Computed values

Q: What does r2SCAN give for CoIr4Al5 [P4/mmm]?
A: The enthalpy of formation is -0.9 eV per atom.

Task: estimate the r2SCAN result for Na2Hg2O3 [Imm2].
Answer: enthalpy of formation -0.9 eV per atom

Q: What does r2SCAN give for CaCdPb [P-62m]?
A: The enthalpy of formation is -0.5 eV per atom.

Q: What does r2SCAN give for Rb2OsAs2 [Ibam]?
A: The enthalpy of formation is -0.3 eV per atom.

Task: estimate the r2SCAN result for HgTe [P-1].
Answer: enthalpy of formation -0.1 eV per atom
When HgTe (F-43m) is measured, the formation enthalpy is -7.6 kcal/mol (298 K).

Task: estimate the PBE result for KPF6 [R-3m].
Answer: enthalpy of formation -2.8 eV per atom
Experiment gives KPF6 (phase not stated) a formation enthalpy of -2337 kJ/mol.

Q: What does PBE give for Ca2FeO3Cl [P4/nmm]?
A: The enthalpy of formation is -2.3 eV per atom.

Q: What does r2SCAN give for SrPb2(PF6)F5 [P1]?
A: The enthalpy of formation is -3.0 eV per atom.

Q: What does r²SCAN+U give for GaMoO3 [R-3]?
A: The enthalpy of formation is -2.0 eV per atom.

Q: What does r2SCAN give for RbSnF3 [P63mc]?
A: The enthalpy of formation is -2.6 eV per atom.

Task: estimate the r2SCAN result for MnTcBr6 [R3].
Answer: enthalpy of formation -0.9 eV per atom

Task: estimate the PBE result for ScZrCoZn [F-43m].
Answer: enthalpy of formation -0.3 eV per atom

Task: estimate the r2SCAN result for AgIrO2 [R-3m].
Answer: enthalpy of formation -0.5 eV per atom

Q: What does r2SCAN give for CaLaCo4Zn6 [Cmmm]?
A: The enthalpy of formation is -0.1 eV per atom.

Q: What does r²SCAN+rVV10 give for BC8N [P3m1]?
A: The enthalpy of formation is -0.3 eV per atom.

Task: estimate the r2SCAN result for GdRhBi [F-43m].
Answer: enthalpy of formation -0.8 eV per atom

Task: estimate the r²SCAN+rVV10 result for Cu(IO3)3 [R-3].
Answer: enthalpy of formation -0.4 eV per atom

Q: What does r2SCAN give for LiLa2BiO6 [P21/c]?
A: The enthalpy of formation is -2.6 eV per atom.

Task: estimate the r2SCAN result for FeCoAs2 [P21/m].
Answer: enthalpy of formation -0.1 eV per atom

Q: What does r2SCAN give for Rb3Na2Os2O11 [P1]?
A: The enthalpy of formation is -1.4 eV per atom.

Q: What does PBE give for BaPtSi3 [I4mm]?
A: The enthalpy of formation is -0.6 eV per atom.

Task: estimate the r²SCAN+rVV10 result for CsRbMn2H6 [Fm-3m].
Answer: enthalpy of formation -0.1 eV per atom

Q: What does r²SCAN+rVV10 give for Ti6Os2Zn [Fmmm]?
A: The enthalpy of formation is -0.4 eV per atom.

Q: What does r2SCAN give for V4C3N [Pm-3m]?
A: The enthalpy of formation is -0.7 eV per atom.

Q: What does PBE give for PbNiO3 [R3c]?
A: The enthalpy of formation is -0.8 eV per atom.

Task: estimate the r2SCAN result for ThNiBe [Pnma].
Answer: enthalpy of formation -0.2 eV per atom

Task: estimate the r²SCAN+rVV10 result for TlBiO2I [P4/mmm].
Answer: enthalpy of formation -1.0 eV per atom

Q: What does r²SCAN+rVV10 give for BaCuTeO4 [Cc]?
A: The enthalpy of formation is -1.6 eV per atom.

Task: estimate the r²SCAN+rVV10 result for CsPbI3 [P63/mmc].
Answer: enthalpy of formation -1.2 eV per atom
In experiments on CsPbI3 (Pnma), the formation enthalpy is -538.9 kJ/mol (solution calorimetry in DMSO).

Q: What does r²SCAN+U give for CsFeCr2O8 [C2/m]?
A: The enthalpy of formation is -1.8 eV per atom.

Q: What does r²SCAN+rVV10 give for Li4NCl [R-3m]?
A: The enthalpy of formation is -1.0 eV per atom.

Q: What does r2SCAN give for Sc4Fe2AlSi3 [Cm]?
A: The enthalpy of formation is -0.6 eV per atom.